Calculations on β-cristobalite silica (No. 122) (+1.5% (100) biaxial strain) with DD-RSH-CAM yield a theoretical E_gap of 10.99 eV. In the lab, unstrained SiO2 (phase not stated) shows a band gap of 9.0 eV (indirect).
With MS-PBEl, we obtain for LaOs2Al2B (No. 123) a volume per atom of 16.8 Å3/atom.
Calculations on chalcopyrite GaAlN2 ((001)-plane biaxial strain: -2.25%, cell clamped out of plane) with WC yield a theoretical min. direct gap of 3.266 eV.
Calculations on Bi2Se3 (R-3c) with DFT-r2SCAN yield a lowest Γ-point phonon frequency excluding acoustic modes (imaginary reported as negative) of 30.80 1/cm, a relative permittivity εr (electronic contribution, averaged over directions) of 15.34 and a mean long-wavelength refractive index of 3.917. In experiments on Bi2Se3 (R-3m), the electronic permittivity is 25.6 (in the basal plane, infrared reflectivity).
Calculations on N4I3BrCl4 (No. 2) with rVV10 yield an electron band mass of 1.51 mₑ.
Calculations on CdSiF6 (No. 148) with DFT-r2SCAN (remark: without LO-TO splitting) yield a highest optical phonon frequency at Γ of 710 1/cm.
With HISS, we obtain for GaB2P2Sb (No. 156) a theoretical E_gap of 1.11 eV.
Calculations on NaCdClBr2 (No. 11) with MACE-MPA-0 (machine-learned potential) (remark: without LO-TO splitting) yield a highest optical phonon frequency at Γ of 217 1/cm.
Calculations on BaPtZn (No. 194) with DFT-HSE06 yield a formation energy of -0.72 eV/atom.
With DFT-PBEsol, we obtain for In2Ga4PAs5 (No. 156) a formation energy of -0.25 eV/atom.
With DFT (LDA), we obtain for MgZnO2 (P4/mmm) a volume per atom of 9.2 Å3/atom.
Calculations on LiSeS7 (No. 8) with HSE06+D3(BJ) yield a volume per atom of 19.9 Å3/atom.
With HSE06+D3, we obtain for Sb2S2Se (No. 166) (pressure: 2 GPa) a theoretical E_gap of 0.74 eV. In experiments on Sb2S2Se (alloy, Pnma), the band gap is 1.42 eV (film, optical transmission).
With PET-OMat-S (machine-learned potential), we obtain for LaZn2HgSi (I4mm) a volume per atom of 20.8 Å3/atom.
With DFT-PBEsol, we obtain for Al5P2AsN2 (No. 119) a lowest Γ-point phonon frequency excluding acoustic modes (imaginary reported as negative) of 74.38 1/cm, a relative permittivity εr (electronic contribution, averaged over directions) of 8.338 and a mean long-wavelength refractive index of 2.888.
With DFT-PBEsol, we obtain for NaYAs2O7 (No. 5) (+1% uniaxial deformation along [100]) an energy relative to the unstrained structure of 0.361 meV per atom and a σ (uniaxial, tension positive) of 0.801 GPa.
Calculations on WMoPt2 (Pmmm) with DFT-PBEsol yield a compression modulus of 316 GPa.
With DFT-PBEsol, we obtain for MoRu7 (No. 42) a lowest Γ-point phonon frequency excluding acoustic modes (imaginary reported as negative) of 131.9 1/cm, a λe-ph of 0.460 and an electronic mean free path ℓ at 300 K of 7.226 nm.
With PET-MAD-S 1.6 (machine-learned potential), we obtain for Ba2Au3Si (No. 25) (remark: without LO-TO splitting) a highest optical phonon frequency at Γ of 313 1/cm.
With optPBE-vdW, we obtain for CsMgAgTe2 (No. 67) an electron band mass of 0.30 mₑ.
With BLYP, we obtain for Sc3CoPt2 (No. 123) a theoretical E_gap of 0.00 eV.
With DFT-HSE06, we obtain for Zr3TaC4 (No. 65) a formation energy of -0.99 eV/atom.
With vdW-DF-cx, we obtain for YNiSi (No. 129) a density of states within about 0.2 eV of the Fermi energy of 0.917 states/eV per atom.
Calculations on Ga4BP4Sb (No. 160) (pressure: 12 GPa) with DFT-PBEsol yield a volume per atom of 17.6 Å3/atom.